Calculated properties

CdIn2GeO6 (R3) by PBEsol -> elastic constant C33 211.0 GPa, elastic constant C44 48.00 GPa, Poisson's ratio (Hill average) 0.341, longitudinal speed of sound in a polycrystal 5.821 km/s, transverse speed of sound in a polycrystal 2.860 km/s, elastic Debye temperature 417.7 K
Sc3GeSe2 (Immm) by MACE-MPA-0 (machine-learned potential) (remark: without LO-TO splitting) -> highest zone-center phonon frequency 230 cm-1
Sr2Cd3O5 (Cmmm) by PBEsol -> formation energy -1.58 eV/atom
MnWO4 (manganese tungstate) (No. 2), in the unit cell of CuWO4 by MACE-MPA-0 (machine-learned potential) (remark: without LO-TO splitting) -> highest zone-center phonon frequency 872 cm-1; vs measured: unstrained MnWO4 (wolframite, P2/c): highest zone-centre phonon 885 cm⁻¹ (298 K, highest Raman-active mode, Ag; infrared modes not listed, Raman spectroscopy)
Li2RbCsS2 (No. 99) by SG4 -> formation energy -1.14 eV/atom
HgLi2SiS3Se (No. 8) by PBEsol -> lowest optical phonon at the zone centre (negative if imaginary) 46.80 cm⁻¹, mean electronic relative permittivity 6.020, long-wavelength refractive index (mean over directions) 2.454
Li3TaTe4 (P-43m) by mTASK -> calculated smallest direct gap 2.870 eV
Cu2ScGdO2Te2 (No. 99) by r²SCAN (remark: without LO-TO splitting) -> highest zone-center phonon frequency 489 cm-1
InLiAs (No. 164) by PBEsol -> elastic constant C44 26.71 GPa, Poisson's ratio (Hill average) 0.240, longitudinal speed of sound in a polycrystal 4.082 km/s, transverse speed of sound in a polycrystal 2.388 km/s, elastic Debye temperature 279.2 K
Mg4Te3S (P-43m) by r²SCAN -> mean lattice thermal conductivity at 300 K 10.51 W/(m K), mean lattice thermal conductivity at 300 K with a single isotope of each element 11.20 W/(m K)
NbNiSn (P63/mmc) by r2SCAN-L -> density of states within about 0.2 eV of the Fermi level 0.821 states/eV per atom
BaSbO3 (No. 148), -1.5% biaxial strain parallel to (11-20) by r²SCAN (remark: without LO-TO splitting) -> highest zone-center phonon frequency 619 cm-1; vs measured: unstrained BaSbO3 (breathing-distorted cubic perovskite, Fm-3m): highest zone-centre phonon 672 cm⁻¹ (powder, Raman scattering)
Sn2SiN4 (No. 11) by PBEsol -> volume 14.4 Å³/atom
Al8YSr3 (No. 156) by AM05 -> density of states within about 0.4 eV of the Fermi level 0.551 states/eV per atom
YLaSi2 (Pmc21) by HSE06 (remark: doubtful: the k-mesh, or the interpolation on it, may be too coarse) -> density of states within about 0.2 eV of the Fermi level 0.567 states/eV per atom
Ga3B2As5 (No. 119) by PBEsol (remark: doubtful: the gap is so narrow that the bands may be crossed or inverted) -> calculated band gap 0.10 eV
ScPtGa (P-62m) by BEEF-vdW -> formation energy -1.02 eV/atom
AuAg3La2Si4 (No. 21) by r²SCAN -> density 7.680 g/cm³, mean distance to the nearest neighbour 2.632 Å, lattice constant a 6.123 Å, lattice constant b 10.55 Å, lattice constant c 6.097 Å, mean distance from Ag to its 4 nearest neighbours 2.615 Å
SnIn2ZnP4 (No. 121) by SOGGA11 -> volume 24.6 Å³/atom
La2SrO2F4 (No. 139) by r²SCAN -> density 5.880 g/cm³, mean distance to the nearest neighbour 2.360 Å, lattice constant a 3.792 Å, lattice constant c 18.59 Å, mean distance from the O site to its 13 nearest neighbours 2.907 Å
HfAg2BaS4 (No. 23) by PBEsol -> formation energy -1.15 eV/atom
TiHfNbC3 (Imm2) by PBEsol -> calculated band gap 0.00 eV
Cd2Au4YLa5 (No. 107), in the unit cell of La5YAu4Zn2 by PBEsol -> density of states within about 0.4 eV of the Fermi level 0.902 states/eV per atom
Rb4PI (No. 166) by PBEsol -> lowest optical phonon at the zone centre (negative if imaginary) 33.76 cm⁻¹